## KYO2 (P6_3/mmc)
r2SCAN results
volume: 16.0 Å³/atom

## La4Zn (I4/mmm)
r2SCAN results
volume: 32.9 Å³/atom

## FeB-type titanium monosilicide
r2SCAN results
volume: 14.7 Å³/atom

## Mg2PdAg (Fm-3m)
PBE results
volume: 17.3 Å³/atom

## BaPd2Al5 (Immm)
PBEsol results
volume: 19.4 Å³/atom

## AgIF4 (I4/mcm)
r2SCAN+D4 results
volume: 16.3 Å³/atom

## Ta2MoH2 (Cm)
r2SCAN results
volume: 11.3 Å³/atom

## Cd3Se2Br2 (P-4m2)
r2SCAN+D4 results
volume: 30.7 Å³/atom

## vanadia (V2O5) (C2/m)
r2SCAN+rVV10 results
volume: 13.0 Å³/atom
experiment: V2O5 (Pmmn): volume = 12.91 Å³/atom (diffraction)

## SrCaZnBiAs (Cmc2_1)
r2SCAN results
volume: 28.4 Å³/atom

## Cs2ThCl6 (Fm-3m)
PBEsol results
volume: 34.0 Å³/atom
experiment: Cs2ThCl6 (P-3m1): volume = 33.68 Å³/atom (diffraction)

## NOF (Pmn21)
rev-vdW-DF2 results
volume: 14.7 Å³/atom

## NaNbTeS (P6_3mc)
r2SCAN results
volume: 21.5 Å³/atom

## KAlSiS4 (I-4)
LDA results
volume: 23.1 Å³/atom

## Na2AgBi (P63/mmc)
r2SCAN+rVV10 results
volume: 26.5 Å³/atom

## Rh7Bi4S4 (C2/m)
r2SCAN results
volume: 19.2 Å³/atom

## NaVWO6 (R3), spin-paired calculation
r2SCAN results
volume: 11.9 Å³/atom

## Ag3TeSe3Cl (R3m)
r2SCAN+rVV10 results
volume: 27.4 Å³/atom

## LiMg2Pd (Fm-3m)
r2SCAN results
volume: 16.8 Å³/atom

## NdTc6Si2 (I4/mmm)
r2SCAN results
volume: 16.1 Å³/atom

## Cs4MgI6 (R-3c)
r2SCAN results
volume: 50.3 Å³/atom

## ZrCu4Al (F-43m)
PBE results
volume: 14.2 Å³/atom

## AgCu2AsTe4 (I-42m)
r2SCAN results
volume: 28.0 Å³/atom

## Na3Al3(BO3)4 (I-43d)
r2SCAN results
volume: 12.3 Å³/atom

## BSeF (Amm2)
PBE results
volume: 26.9 Å³/atom

## Ti5Ge3 (P6_3/mcm)
r2SCAN results
volume: 16.0 Å³/atom
experiment: volume = 16.06 Å³/atom (diffraction)

## Na3LuF6 (P-1)
r2SCAN results
volume: 12.5 Å³/atom

## Pb2As (P-3m1)
r2SCAN+rVV10 results
volume: 28.9 Å³/atom

## PdBeSi (F-43m)
r2SCAN results
volume: 14.2 Å³/atom

## PdSeF (P42/mmc)
r2SCAN+rVV10 results
volume: 19.8 Å³/atom

## As2O3Te2Cl8 (I-4)
r2SCAN+rVV10 results
volume: 26.2 Å³/atom

## LiScPt (F-43m)
PBE results
volume: 20.0 Å³/atom